DFT results

Crystal	Symmetry	Case	lab value	Theory	Remark	Result
Zr3Ge2	P4/mbm	neutral Ge vacancy, 30-atom cell	-	LDA	-	DOS within ~0.4 eV of EF 0.825 states/eV per atom
NbMo3SSe7	P3m1	Sb substituting for S, 1 in 4	-	HISS	-	DOS within ~0.4 eV of EF 0.236 states/eV per atom
Ga₂SnBi₂	I4/mmm, #139	(101) face, 3.7 Å thick film	-	r²SCAN	-	E_surf 0.45 J/m2
TiPdIn	P6₃/mmc, #194	(101̄0) face, 4.0 Å thick film	-	r²SCAN	-	work function 4.48 eV
CaAlAsO	P6₃mc, #186	(112̄0) face, 3.9 Å thick film	-	r²SCAN	-	E_vac − E_VBM 4.97 eV
Cd3Zn3Te4Se2	Cm	-	-	GW (G0W0@PBE)	-	computed band gap 1.03 eV
Sc4Pt3Ag	R-3m	-	-	r²SCAN	-	DOS within ~0.4 eV of EF 0.629 states/eV per atom
HfZr₂NbN₄	P4/mmm, #123	sodium incorporated on the zirconium sublattice (Na_Zr), 1/8 substitution	-	optB88-vdW	doubtful: it includes the strain energy of another functional's geometry	energy of substitution 2.22 eV
KZnB₃O₆	P1̄, #2	neutral oxygen monovacancy (V_O) (site 4 of 6), 44-atom host supercell	-	HSE	-	average outward displacement of the defect's nearest neighbors -0.265 Å; maximum change in position of a host atom 0.486 Å
perovskite KUO₃	-	-	ordered moment = 0.2 μB (for U, roughly, at a low temperature, by neutron diffraction, on a powder)	GGA-PBEsol	-	largest on-site spin moment 0.841 μ_B
ZrWMoS₆	Cm, #8	2D sheet, 2-layer	-	rMS-RPBEl	-	E_vac − E_VBM 5.98 eV
PtBiSe	P2₁3, #198	tungsten incorporated on the bismuth sublattice (W_Bi), 1/8 substitution	-	rev-vdW-DF2	-	DOS within ~0.4 eV of EF 0.446 states/eV per atom
Ta₂VO₆	Cm, #8	-	-	r²SCAN	-	formation energy -2.98 eV per atom
Au₂Bi₃	P6₃/mmc, #194	(0001) face, 6.7 Å thick film	-	r²SCAN	-	work function 4.46 eV
Na₂SrSnI₆	R3, #146	selenium incorporated on the iodine sublattice (Se_I) (site 1 of 2), 1/18 substitution	-	HISS	-	computed widest gap in the density of states around EF 2.690 eV; computed energy gap between occupied and unoccupied states 0.950 eV; total magnetization of the cell 1 μ_B; largest on-site spin moment 0.212 μ_B
TiIn₂	Cmmm, #65	(100) face, 6.3 Å thick film	-	HSE	doubtful: it includes the strain energy of another functional's geometry	E_surf 1.07 J/m2
Au3Cu3Ga	P63/m	-	-	r²SCAN	-	lattice parameter a 7.252 Å; lattice constant c 4.528 Å; calculated density 13.71 g/cm³; mean nearest-neighbour distance 2.575 Å; shortest interatomic distance 2.560 Å
ZrTi₄N₂	R3̄m, #166	iron incorporated on the titanium sublattice (Fe_Ti) (site 2 of 2), 1/16 substitution	-	MACE-MPA-0 (machine-learned potential)	-	energy of substitution 2.13 eV
TiS3	Cmcm	-	TiS3 (P21/m): density = 3.25 g/cm³ (x-ray)	HSE06+D3	-	lattice parameter a 4.942 Å; unit cell dimension b 17.93 Å; lattice constant c 3.379 Å; calculated density 3.196 g/cm³; mean nearest-neighbour distance 2.227 Å; average layer-to-layer distance 8.963 Å
Zr₆PdIn	I4/mmm, #139	(100) face, 4.4 Å thick film	-	WC	-	work function 3.28 eV
GeSi₆C	Pmm2, #25	tin incorporated on the silicon sublattice (Sn_Si) (site 1 of 6), 1/48 substitution	-	GFN1-xTB (tight binding)	-	DOS within ~0.4 eV of EF 0.104 states/eV per atom
lithium hexachloroiridate(IV)	R3̄, #148	2D sheet, 2-layer	-	rVV10	-	work function 7.05 eV
CaMg₆Zn₆	P6/mmm, #191	(101̄1) face, 4.2 Å thick film	-	r²SCAN+D3(BJ)-ATM	-	DOS within ~0.2 eV of EF 0.520 states/eV per atom
ordered Cd₀.₅Zn₀.₅S	P4̄m2, #115	neutral oxygen interstitial defect (Oᵢ), 32-atom host supercell	-	DD-RSH-CAM	-	computed widest gap in the density of states around EF 2.949 eV; computed energy gap between occupied and unoccupied states 2.949 eV
La₅YIn₆	C2/m, #12	neutral indium monovacancy (V_In) (next to 6 In, 7 La and 1 Y), 24-atom supercell, referenced to the pure elements	-	HSE	doubtful: it includes the strain energy of another functional's geometry	defect formation enthalpy ΔHf 1.58 eV
Zr₂Ga	P6₃/mmc, #194	neutral gallium monovacancy (V_Ga), Ga-rich case, periodic cell with 36 atoms	-	GGA-PBEsol	-	defect formation enthalpy ΔHf 3.54 eV
CaI2	R-3m	neutral Ca vacancy, 36-atom cell, I-rich	-	PET-OMat-S+D3(BJ) (machine-learned potential)	-	defect formation enthalpy ΔHf 0.70 eV
NbV₄W₅	P4/mmm, #123	(110) face, 6.5 Å thick film	-	HSE	-	work function 4.95 eV
Y₅Pd₂Ag	Fmmm, #69	neutral silver monovacancy (V_Ag), 32-atom supercell, referenced to the pure elements	-	GGA-PBEsol	-	defect formation enthalpy ΔHf 1.66 eV
Hf₂N₂Se	Immm, #71	-	-	GGA-PBEsol	-	S-wave velocity of the polycrystalline material 2.643 km s⁻¹; Debye temperature from elastic constants 340.4 K
Ca3La2	R-3m	neutral Ca interstitial, 35-atom cell, Ca-rich	-	r²SCAN	-	defect formation enthalpy ΔHf 1.86 eV
SrCu	P6₃/mmc, #194	zinc incorporated on the copper sublattice (Zn_Cu) (site 2 of 2), 1/16 substitution	-	HISS	doubtful	DOS within ~0.4 eV of EF 0.496 states/eV per atom